rev-vdW-DF2 predicts that BeSe (P4/nmm) has a theoretical smallest direct gap of 2.596 eV. As measured, BeSe (zincblende, F-43m) has a smallest direct gap of 5.5 eV (direct gap at zone centre). r2SCAN+D3(BJ) predicts that MgCd2Te3 (Cmc21) has a theoretical smallest direct gap of 1.905 eV. HSE06 gives KNaTl2O2 (Cm) a theoretical smallest direct gap of 2.409 eV, a hole mass (harmonic mean over directions) of 1.356 m_e, a shear modulus (Hill average) of 11.29 GPa, a Young's modulus (Hill average) of 28.52 GPa, a Poisson's ratio (Hill average) of 0.264 and a longitudinal speed of sound in a polycrystal of 2.385 km/s. PBEsol gives Li3PSe4 (Pmn21) a theoretical smallest direct gap of 1.903 eV. HSE06 gives B1 ZnO (uniaxially strained by -0.5% along [111]) a theoretical smallest direct gap of 3.948 eV. Measurements on unstrained ZnO (wurtzite, P63mc) find a band gap of 3.37 eV. evGW0@r2SCAN predicts that ScTaO4 (I41md) has a theoretical smallest direct gap of 5.525 eV. HSE06 gives ordered PbS0.5Se0.5 (I41/amd) a theoretical smallest direct gap of 0.798 eV. Measurements on PbS0.5Se0.5 (alloy, Fm-3m) find a band gap of 0.33 eV (300 K). r2SCAN+rVV10 predicts that SnGeBi2Te5 (R3m) (+2.4% [1-100] uniaxial strain, lateral dimensions fixed) has a theoretical smallest direct gap of 0.329 eV. PBEsol+D3 predicts that MgZnSeTe (R3m) (+1.6% (0001) biaxial strain, out-of-plane dimension fixed) has a theoretical smallest direct gap of 1.398 eV. GW (G0W0 from r2SCAN) predicts that SrZnB2O5 (C2) has a theoretical smallest direct gap of 6.886 eV. DD-PBE0 predicts that K2NiF4-type Rb2MgF4 (I4/mmm) (uniaxially strained by +1% along [100]) (remark: doubtful: the differences between the cells may be largely numerical noise or rounding) has a theoretical smallest direct gap of 12.06 eV. DD-RSH-CAM predicts that TiNBr (R-3m) (uniaxially strained by -2% along [11-20]) has a theoretical smallest direct gap of 2.746 eV. HSE06 gives Al5P3BiSb (R3m) a theoretical smallest direct gap of 0.551 eV. HSE06 gives AgZn2GaTe4 (I-42m) a theoretical smallest direct gap of 1.652 eV. r2SCAN predicts that Sr2AlBiO6 (I4/m) has a theoretical smallest direct gap of 1.397 eV. HSE06 gives TlHgFCl2 (P21/m) a theoretical smallest direct gap of 3.620 eV.